First-principles data

Formula	Symmetry	System	Method	Remark	Result	experiment
AgCuSn₂	P3m1, #156	-	r2SCAN	-	average DOS within approximately ±0.2 eV of the Fermi level 0.426 states/eV per atom; direction-averaged ωp 8.323 eV; unscreened plasma energy in the basal plane 8.429 eV; ħω_p,c 8.106 eV; mean ρ0 × λ over crystal directions 8.277 10⁻¹⁶ Ω m²; basal-plane resistivity scaling figure of merit (ρ0λ) 8.059 10⁻¹⁶ Ω m²	-
ScYAl2N4	P4mm	-	PBE	-	computed Eg^dir 0.303 eV	-
TaAlRu₂	P4/mmm, #123	-	PBE	-	average DOS within approximately ±0.2 eV of the Fermi level 0.242 states/eV per atom; average Fermi velocity 4.447 10⁵ m/s	-
SiSn	P-6m2	+0.75% biaxial strain in the (0001) plane	r2SCAN	-	E_strain 1.469 meV per atom; mean in-plane stress (negative in compression) 1.150 GPa	-
zinc-blende aluminium arsenide	-	at the lattice parameters of GaAs	GW (G0W0@PBE)	-	computed Eg^dir 3.043 eV	unstrained AlAs (zincblende, F-43m): smallest direct gap = 3.02 eV (300 K, earlier measurement quoted from literature)
CsCaH3	Pm-3m	-	PBE	without LO-TO splitting	ω_max(Γ) 970 cm⁻¹	-
Sr₄S₃O	Pm3̄m, #221	-	PBEsol	-	bulk modulus K 58 GPa	-
nickeline (nickel monoarsenide)	-	-2% (0001) biaxial strain	LDA	doubtful	average Fermi velocity 5.945 10⁵ m/s	-
NaNSiO	R3m, #160	-	r2SCAN	-	ρ 2.060 g cm⁻³; mean nearest-neighbor separation 1.772 angstrom; cell length a 3.624 angstrom; lattice parameter c 17.23 angstrom; average distance from the Si site to its 2 nearest neighbors 1.559 angstrom	-
rock-salt RbH	Fm-3m	-	GW (G0W0@PBE)	-	computed Eg^dir 5.216 eV	optical gap = 4.91 eV (at an unstated temperature, by optical transmission)
beryllium	P6₃/mmc, #194	at 10 gigapascals	MACE-MPA-0 (machine-learned potential)	-	mean atomic volume 7 Å³ per atom	Be (P63/mmc) at ambient pressure: volume = 8.11 Å³/atom (diffraction)
ordered In₀.₅Al₀.₅P	P4̄m2, #115	uniaxial [110] strain of +1.6%	PBEsol	-	G_VRH 37.94 GPa; polycrystalline Young's modulus (Hill) 97.33 GPa; E_strain 1.285 meV per atom; uniaxial stress σ (positive in tension) 1.158 GPa; Poisson's ratio νH in the Hill approximation 0.283	-
wurtzite cadmium monosulfide	-	-	PBEsol	-	mh* (harmonic average over directions) 0.317 m_0; G_VRH 17.31 GPa; polycrystalline Young's modulus (Hill) 47.49 GPa; stiffness matrix element C11 86.07 GPa; stiffness matrix element C12 52.78 GPa	hole mass = 0.8 m_e (density-of-states), shear modulus = 15 GPa (hexagonal, polycrystal, 293 K), Young's modulus = 41 GPa (polycrystal, 298 K), C11 = 85.65 GPa (hexagonal, single crystal, 298 K), C12 = 52.08 GPa (B4 (α-ZnS type), 300 K)
CdSnS2	P-4m2	on the lattice of CdZnS2	LDA	-	average Fermi velocity 3.221 10⁵ m/s	-
NbHfCN	P4/mmm, #123	-	AM05	-	average DOS within approximately ±0.2 eV of the Fermi level 0.348 states/eV per atom; average Fermi velocity 8.054 10⁵ m/s	-
CdAs2O6	P-31m	-	PET-OMAD-S (machine-learned potential)	-	mean atomic volume 11 Å³ per atom	volume = 10.91 Å³/atom (293 K, diffraction)